Simulation summary

Formula  Space group  Case  Method  Cell volume per atom [A^3/atom]  measured
Hf2NbC3  P-3m1  -  DFT (r2SCAN)  12.0  -
Si5C2Ge3  R3m  at 4 GPa  DFT (r2SCAN)  16.0  -
AsLaRu₂Si  I4mm, no. 107  -  rev-vdW-DF2  18.3  -
A15 PdTi₃  -  -  EAM (force field)  17.6  -
Au₂CsK₂P₂Rb  Pm, no. 6  (001) plane strained biaxially by -1%  DFT (PBEsol)  29.6  -
BiInRb₂  Cmcm, no. 63  -  hybrid DFT (HSE06)  43.0  -
AsGaSSe₃  P1, no. 1  -  optB88-vdW  26.3  -
MnO₆Sn₂Zn  R3, no. 146  -  BEEF-vdW  12.4  -
Li₂O₃Ti  Cmmm, no. 65  -  hybrid DFT (HSE06)  9.1  Li2O3Ti (C2/c): volume 8.86 Å³/atom (diffraction)
AsAuBa₂  Fm-3m, no. 225  -  DFT (LDA)  29.4  -
BrCl₅Na₂Th  Cm, no. 8  -  PET-OMat-S+D3(BJ) (machine-learned potential)  29.1  -
Pd₂Pt  P-3m1, no. 164  -  SCAN  14.7  -